First-principles data

defect chalcopyrite CdGa2S4; PET-OMAD-S (machine-learned potential); Voigt–Reuss–Hill shear modulus: 22.51 GPa; VRH-averaged elastic modulus E: 56.82 GPa; single-crystal elastic constant C11: 59.41 GPa; single-crystal elastic constant C12: 26.12 GPa; single-crystal elastic constant C13: 32.74 GPa; single-crystal elastic constant C33: 56.63 GPa
WMoZn12 (R-3m); MACE-MPA-0 (machine-learned potential); Voigt–Reuss–Hill shear modulus: 62.44 GPa; VRH-averaged elastic modulus E: 161.5 GPa; single-crystal elastic constant C11: 224.8 GPa; single-crystal elastic constant C12: 89.69 GPa; single-crystal elastic constant C13: 77.09 GPa; single-crystal elastic constant C33: 236.9 GPa
orthorhombic In3P2Sb (C222_1, #20); PET-MAD-S 1.6 (machine-learned potential); Voigt–Reuss–Hill shear modulus: 26.92 GPa; VRH-averaged elastic modulus E: 69.67 GPa; maximum zone-centre vibrational frequency of the computational cell: 311.0 cm-1; E − E(I-4m2 ordering): -4.395 meV per atom; VRH Poisson's ratio: 0.294; empirically predicted hardness HV: 4.065 GPa
Lu2GaAlO6 (R3); GGA-PBE; Voigt–Reuss–Hill shear modulus: 76.93 GPa; VRH-averaged elastic modulus E: 195.9 GPa; single-crystal elastic constant C11: 314.8 GPa; single-crystal elastic constant C12: 150.0 GPa; single-crystal elastic constant C13: 72.44 GPa
c-Si; GGA-PBE; Voigt–Reuss–Hill shear modulus: 62.67 GPa; VRH-averaged elastic modulus E: 152.2 GPa; single-crystal elastic constant C11: 153.1 GPa; single-crystal elastic constant C12: 56.78 GPa; single-crystal elastic constant C44: 74.74 GPa [experimental value: shear modulus = 66.6 GPa (isotropic aggregate from single-crystal elastic data), Young's modulus = 169 GPa (along cantilever length), C11 = 165.6 GPa (300 K), C12 = 64 GPa (single crystal, 300 K), C44 = 79.6 GPa (diamond, single crystal, pure)]
tetragonal CaHfB4C4 (P4/m, #83); MACE-MPA-0 (machine-learned potential); Voigt–Reuss–Hill shear modulus: 97.21 GPa; VRH-averaged elastic modulus E: 252.9 GPa; single-crystal elastic constant C11: 566.7 GPa; single-crystal elastic constant C12: 322.7 GPa; single-crystal elastic constant C13: 37.24 GPa; single-crystal elastic constant C33: 258.4 GPa
cubic Mg4N (Pm-3m, #221); PET-OMat-S (machine-learned potential); Voigt–Reuss–Hill shear modulus: 38.47 GPa; VRH-averaged elastic modulus E: 94.88 GPa; single-crystal elastic constant C11: 93.10 GPa; single-crystal elastic constant C12: 42.33 GPa; single-crystal elastic constant C44: 50.84 GPa
cubic GaSb; GGA-PBE; Voigt–Reuss–Hill shear modulus: 28.50 GPa; VRH-averaged elastic modulus E: 70.88 GPa; single-crystal elastic constant C11: 73.11 GPa; single-crystal elastic constant C12: 32.49 GPa; single-crystal elastic constant C44: 35.78 GPa; VRH Poisson's ratio: 0.243 [experimental value: shear modulus = 34.2 GPa (isotropic average of measured elastic constants), Young's modulus = 76 GPa (cubic, 298 K), C11 = 88.39 GPa (single crystal, 298 K), C12 = 40.23 GPa (single crystal, 300 K), C44 = 43.24 GPa (single crystal, 293 K, ultrasonic), Poisson's ratio = 0.3 (sphalerite)]
ScNi2Se3F (P-6m2); PET-OMat-S (machine-learned potential); Voigt–Reuss–Hill shear modulus: 33.75 GPa; VRH-averaged elastic modulus E: 89.44 GPa; single-crystal elastic constant C11: 140.2 GPa; single-crystal elastic constant C12: 79.29 GPa; single-crystal elastic constant C13: 53.25 GPa; single-crystal elastic constant C33: 122.3 GPa
monoclinic Bi2Sb (C2/m, #12); MACE-MPA-0 (machine-learned potential); Voigt–Reuss–Hill shear modulus: 8.83 GPa; VRH-averaged elastic modulus E: 24.18 GPa
Ta6PtAl (Pm-3); MACE-MPA-0 (machine-learned potential); Voigt–Reuss–Hill shear modulus: 93.18 GPa; VRH-averaged elastic modulus E: 242.0 GPa; single-crystal elastic constant C11: 355.3 GPa; single-crystal elastic constant C12: 122.9 GPa; single-crystal elastic constant C44: 80.36 GPa
Ti2V2Si3Sn (Pm); PET-OMat-S (machine-learned potential); Voigt–Reuss–Hill shear modulus: 62.41 GPa; VRH-averaged elastic modulus E: 162.3 GPa; VRH Poisson's ratio: 0.301; polycrystalline longitudinal sound velocity: 6.388 km s⁻¹; S-wave velocity of the polycrystalline material: 3.410 km s⁻¹; ΘD (elastic): 454.9 K
hexagonal CoNi4Cu5 (P-6m2, #187); EAM (force field); Voigt–Reuss–Hill shear modulus: 64.66 GPa; VRH-averaged elastic modulus E: 166.2 GPa; single-crystal elastic constant C11: 244.6 GPa; single-crystal elastic constant C12: 106.8 GPa; single-crystal elastic constant C13: 54.66 GPa; single-crystal elastic constant C33: 245.4 GPa
Li2VOsO6 (R3); MACE-MPA-0 (machine-learned potential); Voigt–Reuss–Hill shear modulus: 67.77 GPa; VRH-averaged elastic modulus E: 172.7 GPa; single-crystal elastic constant C11: 216.5 GPa; single-crystal elastic constant C12: 78.78 GPa; single-crystal elastic constant C13: 89.48 GPa; single-crystal elastic constant C33: 197.0 GPa
cubic perovskite BaZrO3, pressure: 4 GPa; GGA-PBEsol; Voigt–Reuss–Hill shear modulus: 103.8 GPa; VRH-averaged elastic modulus E: 261.2 GPa; single-crystal elastic constant C12: 91.74 GPa; single-crystal elastic constant C44: 87.73 GPa; VRH Poisson's ratio: 0.259 [experimental value: BaZrO3 (Pm-3m) at ambient pressure: Young's modulus = 243 GPa, Poisson's ratio = 0.237 (polycrystal, 96% dense, 298 K); BaZrO3 (cubic perovskite, Pm-3m) at ambient pressure: shear modulus = 103 GPa]
cubic Mn6FeNi (Pm-3, #200); GGA-PBE (remark: doubtful); Voigt–Reuss–Hill shear modulus: 86.37 GPa; VRH-averaged elastic modulus E: 234.4 GPa; single-crystal elastic constant C11: 477.1 GPa; single-crystal elastic constant C12: 172.0 GPa; single-crystal elastic constant C44: 57.88 GPa; VRH Poisson's ratio: 0.357
monoclinic HfNbV2O8 (P2/m, #10); CHGNet 0.3.0 (machine-learned potential); Voigt–Reuss–Hill shear modulus: 58.59 GPa; VRH-averaged elastic modulus E: 158.9 GPa; VRH Poisson's ratio: 0.356; polycrystalline longitudinal sound velocity: 6.590 km s⁻¹; S-wave velocity of the polycrystalline material: 3.117 km s⁻¹; ΘD (elastic): 462.6 K
tetragonal Sr2ZrRuO6 (P4/mmm, #123); MACE-MPA-0 (machine-learned potential) (remark: not the ground state); Voigt–Reuss–Hill shear modulus: 74.10 GPa; VRH-averaged elastic modulus E: 191.9 GPa; single-crystal elastic constant C11: 279.4 GPa; single-crystal elastic constant C12: 92.02 GPa; single-crystal elastic constant C13: 90.90 GPa; single-crystal elastic constant C33: 299.2 GPa
tetragonal WS3 (P4/ncc, #130); GGA-PBEsol; Voigt–Reuss–Hill shear modulus: 20.43 GPa; VRH-averaged elastic modulus E: 49.93 GPa; single-crystal elastic constant C11: 148.8 GPa; single-crystal elastic constant C12: 32.56 GPa; single-crystal elastic constant C13: 11.98 GPa
cubic Laves phase CaIr2; PET-OMat-S (machine-learned potential); Voigt–Reuss–Hill shear modulus: 61.95 GPa; VRH-averaged elastic modulus E: 165.3 GPa; single-crystal elastic constant C11: 230.9 GPa; single-crystal elastic constant C12: 133.9 GPa; single-crystal elastic constant C44: 72.96 GPa; VRH Poisson's ratio: 0.334
PCl3 (P63); r2SCAN+D3(BJ); Voigt–Reuss–Hill shear modulus: 3.43 GPa; VRH-averaged elastic modulus E: 8.92 GPa; single-crystal elastic constant C11: 11.56 GPa; single-crystal elastic constant C12: 4.68 GPa; single-crystal elastic constant C13: 6.31 GPa
cubic GeSiO4 (F-43m, #216); GGA-PBEsol; Voigt–Reuss–Hill shear modulus: 41.02 GPa; VRH-averaged elastic modulus E: 111.5 GPa; single-crystal elastic constant C11: 159.6 GPa; single-crystal elastic constant C12: 117.5 GPa; single-crystal elastic constant C44: 63.90 GPa
trigonal V6PN2 (P-31c, #163); PET-OMat-S (machine-learned potential); Voigt–Reuss–Hill shear modulus: 99.80 GPa; VRH-averaged elastic modulus E: 260.6 GPa; maximum zone-centre vibrational frequency of the computational cell: 615.8 cm-1; E − E(P312 ordering): 6.622 meV per atom
BCT-ZnO; GGA-PBE; Voigt–Reuss–Hill shear modulus: 34.71 GPa; VRH-averaged elastic modulus E: 94.93 GPa; single-crystal elastic constant C11: 144.7 GPa; single-crystal elastic constant C12: 92.63 GPa; single-crystal elastic constant C13: 103.3 GPa [experimental value: ZnO (P63mc): shear modulus = 45.5 GPa (298 K, isotropic average from single-crystal elastic constants); ZnO (wurtzite, P63mc): Young's modulus = 126 GPa (single crystal, average computed from measured stiffnesses)]
Ag2Ni3 (R-3m); EAM (force field); Voigt–Reuss–Hill shear modulus: 37.59 GPa; VRH-averaged elastic modulus E: 101.9 GPa; single-crystal elastic constant C11: 170.2 GPa; single-crystal elastic constant C12: 87.81 GPa; single-crystal elastic constant C13: 83.19 GPa; single-crystal elastic constant C33: 213.5 GPa
tetragonal MgAlSi (P4/nmm, #129); SevenNet-l3i5 (machine-learned potential); Voigt–Reuss–Hill shear modulus: 5.54 GPa; VRH-averaged elastic modulus E: 16.11 GPa; single-crystal elastic constant C11: 76.05 GPa; single-crystal elastic constant C12: 45.17 GPa; single-crystal elastic constant C13: 49.54 GPa; single-crystal elastic constant C33: 90.77 GPa
orthorhombic Al3BSb2As2 (Pmm2, #25); GGA-PBEsol (remark: doubtful); Voigt–Reuss–Hill shear modulus: 35.82 GPa; VRH-averaged elastic modulus E: 91.74 GPa; VRH Poisson's ratio: 0.281; empirically predicted hardness HV: 5.409 GPa; polycrystalline longitudinal sound velocity: 5.212 km s⁻¹; S-wave velocity of the polycrystalline material: 2.879 km s⁻¹
alpha-Mg3Bi2 (P-3m1, #164); GGA-PBEsol; Voigt–Reuss–Hill shear modulus: 15.93 GPa; VRH-averaged elastic modulus E: 42.23 GPa; single-crystal elastic constant C11: 64.25 GPa; single-crystal elastic constant C12: 35.51 GPa; single-crystal elastic constant C13: 22.51 GPa; single-crystal elastic constant C33: 73.04 GPa [experimental value: shear modulus = 13.4 GPa (resonant ultrasound spectroscopy), Young's modulus = 36 GPa (by resonant ultrasound spectroscopy)]
trigonal Al3NPAs (P3m1, #156); LDA; Voigt–Reuss–Hill shear modulus: 43.28 GPa; VRH-averaged elastic modulus E: 112.9 GPa; single-crystal elastic constant C11: 145.9 GPa; single-crystal elastic constant C12: 69.43 GPa; single-crystal elastic constant C13: 55.37 GPa; single-crystal elastic constant C33: 223.4 GPa
Li2Sr2PAs (Pmm2); PET-MAD-S 1.6 (machine-learned potential); Voigt–Reuss–Hill shear modulus: 27.07 GPa; VRH-averaged elastic modulus E: 66.80 GPa; VRH Poisson's ratio: 0.234; polycrystalline longitudinal sound velocity: 4.716 km s⁻¹; S-wave velocity of the polycrystalline material: 2.780 km s⁻¹; ΘD (elastic): 321.1 K
orthorhombic Ni4InGaAl2 (Pmmm, #47); PET-OMat-S (machine-learned potential); Voigt–Reuss–Hill shear modulus: 50.18 GPa; VRH-averaged elastic modulus E: 134.6 GPa
trigonal GeSSe (P3m1, #156); LDA; Voigt–Reuss–Hill shear modulus: 13.85 GPa; VRH-averaged elastic modulus E: 37.30 GPa; single-crystal elastic constant C11: 91.45 GPa; single-crystal elastic constant C12: 61.62 GPa; single-crystal elastic constant C13: 25.24 GPa; single-crystal elastic constant C33: 33.02 GPa